Computed values

formula	symmetry	theory	result	experimental value
Ca2SnO4	Pbam	r²SCAN shifted to the HSE06 gap	refractive index at 589 nm (along a) 1.90; refractive index at 589 nm (along b) 1.88; refractive index at 589 nm (along c) 1.91	-
CdBeBr4	P-42c	r²SCAN+rVV10 shifted to the HSE06 gap	refractive index at 589 nm (across c) 1.90; refractive index at 589 nm (along c) 1.89	-
Al(SeH)Se	Pm	r²SCAN+rVV10 shifted to the HSE06 gap	refractive index at 589 nm (along b) 2.25; refractive index at 589 nm (at 41° from a) 2.33; refractive index at 589 nm (at 41° from c) 2.33	-
K2RuONCl5	Pnma	r²SCAN shifted to the HSE06 gap	refractive index at 589 nm (along a) 1.98; refractive index at 589 nm (along b) 1.83; refractive index at 589 nm (along c) 1.99	refractive index 1.745 (least principal value)
C7H7ClN2S	P-1	r²SCAN+rVV10 shifted to the HSE06 gap	refractive index at 589 nm (at 47° from b) 1.66; refractive index at 589 nm (at 43° from b) 1.92; refractive index at 589 nm (at 36° from c) 2.06	-
NpPbAg2Cl8	P-1	r²SCAN+rVV10 shifted to the HSE06 gap	refractive index at 589 nm (at 27° from b) 1.93; refractive index at 589 nm (at 22° from c) 2.06; refractive index at 589 nm (at 37° from a) 2.13	-
CaYbI4	C2/m	r²SCAN shifted to the HSE06 gap+SOC	refractive index at 589 nm (perpendicular to the bc plane) 1.91; refractive index at 589 nm (along b) 2.06; refractive index at 589 nm (along c) 2.06	-
KBeScS3	Cmcm	r²SCAN shifted to the HSE06 gap	refractive index at 589 nm (along a) 2.39; refractive index at 589 nm (along b) 2.18; refractive index at 589 nm (along c) 2.34	-
calcite-type InBO3	-	r²SCAN shifted to the HSE06 gap	refractive index at 589 nm (across c) 1.84; refractive index at 589 nm (along c) 1.75	refractive index 1.8782 (at 589.3 nm, in the basal plane, minimum-deviation prism), refractive index 1.7756 (at 589.3 nm, along c, minimum-deviation prism)
BeCs2GeSe4	Fddd	r²SCAN+rVV10 shifted to the HSE06 gap	refractive index at 589 nm (along a) 2.29; refractive index at 589 nm (along b) 2.12; refractive index at 589 nm (along c) 2.12	-
MoNaCsS4	P21/m	r²SCAN+rVV10 shifted to the HSE06 gap	refractive index at 589 nm (at 47° from c) 2.62; refractive index at 589 nm (at 26° from a) 2.70; refractive index at 589 nm (along b) 2.75	-
C12H12Cl2N4O4Pd	Cc	r²SCAN+rVV10 shifted to the HSE06 gap	refractive index at 589 nm (at 49° from c) 1.68; refractive index at 589 nm (at 38° from a) 2.03; refractive index at 589 nm (along b) 2.16	-
ZrThN2Te	P21/m	r²SCAN shifted to the HSE06 gap	refractive index at 589 nm (nearly perpendicular to the bc plane) 2.95; refractive index at 589 nm (along b) 3.10; refractive index at 589 nm (at 4° from c) 3.30	-
TiCr2LiO6	P1	r²SCAN+U shifted to the HSE06 gap	refractive index at 589 nm (nearly perpendicular to the bc plane) 2.56; refractive index at 589 nm (at 37° from c) 3.38; refractive index at 589 nm (at 39° from b) 4.94	-
InPO4	I41/amd	r²SCAN shifted to the HSE06 gap	refractive index at 589 nm (across c) 1.75; refractive index at 589 nm (along c) 1.81	InPO4 (orthorhombic, Cmcm): refractive index 1.618 (middle principal value), refractive index 1.623 (greatest principal value)
UO2Br	Cmcm	r²SCAN+rVV10 shifted to the HSE06 gap	refractive index at 589 nm (along a) 2.09; refractive index at 589 nm (along b) 2.16; refractive index at 589 nm (along c) 2.29	-
K-phase YSiO2N	C2/c	r²SCAN shifted to the HSE06 gap	refractive index at 589 nm (along b) 1.85; refractive index at 589 nm (nearly perpendicular to the bc plane) 1.85; refractive index at 589 nm (at 4° from c) 1.94	-
Sr3B6O13H2	P-1	r²SCAN shifted to the HSE06 gap	refractive index at 589 nm (at 35° from b) 1.63; refractive index at 589 nm (at 43° from a) 1.64; refractive index at 589 nm (at 41° from c) 1.66	-
Al2Ga2Fe2Ba3O12	P21	r²SCAN+U shifted to the HSE06 gap	refractive index at 589 nm (along b) 1.78; refractive index at 589 nm (at 11° from c) 1.80; refractive index at 589 nm (at 40° from a) 1.80	-
Mn3K2F8	C2/m	r²SCAN+U shifted to the HSE06 gap	refractive index at 589 nm (nearly perpendicular to the bc plane) 1.42; refractive index at 589 nm (at 4° from c) 1.43; refractive index at 589 nm (along b) 1.43	-
C10H12CuN4O4	P21/c	r²SCAN+rVV10 shifted to the HSE06 gap	refractive index at 589 nm (at 41° from a) 1.58; refractive index at 589 nm (along b) 1.66; refractive index at 589 nm (at 33° from c) 1.75	-
Pa2BiRb3O9	P-3m1	r²SCAN shifted to the HSE06 gap+SOC	refractive index at 589 nm (across c) 2.20; refractive index at 589 nm (along c) 2.19	-
C28H10F10	P-1	r²SCAN+rVV10 shifted to the HSE06 gap	refractive index at 589 nm (at 27° from b) 1.47; refractive index at 589 nm (at 30° from a) 1.87; refractive index at 589 nm (at 14° from c) 2.47	-
ZnPbK2Cl6	R-3	r²SCAN shifted to the HSE06 gap+SOC	refractive index at 589 nm (across c) 1.93; refractive index at 589 nm (along c) 1.88	-
CsPm(SeO4)2	P-3	r²SCAN shifted to the HSE06 gap	refractive index at 589 nm (across c) 1.62; refractive index at 589 nm (along c) 1.64	-
WMgLiF6	P-31c	r²SCAN+U shifted to the HSE06 gap	refractive index at 589 nm (across c) 1.56; refractive index at 589 nm (along c) 1.54	-
Sr4SnI4	C2/m	r²SCAN+rVV10 shifted to the HSE06 gap	refractive index at 589 nm (along b) 2.58; refractive index at 589 nm (at 7° from c) 2.82; refractive index at 589 nm (nearly perpendicular to the bc plane) 3.10	-
MnRb3H8	P63mc	r²SCAN shifted to the HSE06 gap	refractive index at 589 nm (across c) 1.72; refractive index at 589 nm (along c) 1.73	-
FrBiC2O6	C2/c	r²SCAN shifted to the HSE06 gap	refractive index at 589 nm (at 16° from c) 1.74; refractive index at 589 nm (along b) 1.78; refractive index at 589 nm (at 37° from a) 1.83	-
PaRbOSe2	P21/m	r²SCAN+rVV10 shifted to the HSE06 gap	refractive index at 589 nm (at 18° from a) 2.13; refractive index at 589 nm (at 34° from c) 2.32; refractive index at 589 nm (along b) 2.55	-
UKCsCl6	P-31c	r²SCAN+U shifted to the HSE06 gap	refractive index at 589 nm (across c) 1.59; refractive index at 589 nm (along c) 1.58	-
RbNa2NpBr6	R3	r²SCAN+rVV10 shifted to the HSE06 gap	refractive index at 589 nm (across c) 1.71; refractive index at 589 nm (along c) 1.72	-